First-principles data

Formula  Space group  Theory  D(E) averaged from about 0.2 eV below to about 0.2 eV above EF [states/eV per atom]  Average Fermi velocity [10⁵ m/s]  Spin polarization P close to the Fermi level [%]  Maximum local spin moment [Bohr magnetons]  measured
L10 CoPt  P4/mmm  WC  1.092  3.911  -60.79  1.843  ordered moment = 1.7 μB (for Co, on a powder)